DFT results

Sr3GaGe3 in No. 12; r2SCAN+rVV10; net magnetic moment μ: 0.00 Bohr magnetons per atom
Sr5Hg3 in No. 140; r2SCAN; bulk modulus B_0: 24 GPa
Sr5Cr5O14 in R-3m; r2SCAN+rVV10; crystallographic density D_x: 5.15 g cm⁻³; E_compound − E_competing phases: 6 meV/atom; crystal binding energy relative to isolated atoms: 5.62 eV per atom; electronic density of states at the Fermi level N(E_F): 0.41 per eV per atom
TlBi24Ga7O48 in No. 8; r2SCANh; calculated energy band gap: 3.13 eV
ordered Mg0.75Cd0.25Te in No. 115, substitutional Ti on the Cd site; the study of a defect in DD-RSH-CAM (with r2SCAN+rVV10's lattice and size correction); DD-RSH-CAM donor ionization energy: 2.13 eV; deepest defect level from the nearest band edge (DD-RSH-CAM): 1.23 eV
Ga8Nb7SbO32 in No. 8; r2SCANh; calculated band gap with SOC: 4.79 eV; crystallographic density D_x: 5.17 g cm⁻³; E_compound − E_competing phases: 19 meV/atom
TiS3 in No. 11; the study of doping limits (r2SCAN+rVV10, against HSE06's band edges); CBM energy minus n-type Fermi-level pinning energy: -0.96 eV; p-type dopability limit above the valence band edge: -0.62 eV
Pd5SnSe2 in No. 139; r2SCAN+rVV10; net magnetic moment μ: 0.00 Bohr magnetons per atom
LaCuSe2 in No. 14; HSE06; calculated energy band gap: 1.69 eV
ZnSnP4O12 in C2/c; HSE06; calculated energy band gap: 5.26 eV
Cu2HgSnSeS3 in No. 8; r2SCAN+rVV10; heat of formation: -0.37 eV per atom
Ta3Al2C in No. 213, interstitial He; PBEsol; He binding energy (one added atom): -4.12 eV; volume change on inserting one He atom: 5.8 Å^3; change in the cell's net magnetic moment due to a single helium interstitial: 0.00 μ_B
HfNbGaC in P-3m1; r2SCAN; heat of formation: -0.72 eV per atom
Hg4BeSe5 in No. 82, (100) slab; r2SCAN+rVV10; surface energy γ: 0.33 J/m²
ordered Hf0.25Zr0.75O2 in No. 2; r2SCAN+rVV10; heat of formation: -3.82 eV per atom
Y3Ru2Hg in No. 123; r2SCAN; heat of formation: -0.45 eV per atom
URhGe in No. 62; r2SCAN; bulk modulus B_0: 130 GPa
merwinite (Ca3MgSi2O8); r2SCAN; volume per atom: 11.7 Å^3/atom [experiment: volume = 11.68 Å³/atom (diffraction)]
ordered ZnSn0.5Ge0.5N2 in No. 31; the study of doping limits (r2SCAN, against HSE06's band edges); CBM energy minus n-type Fermi-level pinning energy: -0.32 eV; p-type dopability limit above the valence band edge: 0.74 eV; min(n-type doping limit below CBM, p-type doping limit above VBM): -0.32 eV
Sr3Rh2Sn7 in No. 65, (101) slab; r2SCAN; work function: 3.79 eV
Na2Sn4O9 in No. 165; r2SCAN; calculated energy band gap: 2.39 eV
BaPd2Ga in No. 59; r2SCAN; net magnetic moment μ: 0.00 Bohr magnetons per atom
AgIn3As2Se2 in No. 115; HSE06; net magnetic moment μ: 0.00 Bohr magnetons per atom
In7GaSe20 in Cm; r2SCAN+rVV10; net magnetic moment μ: 0.00 Bohr magnetons per atom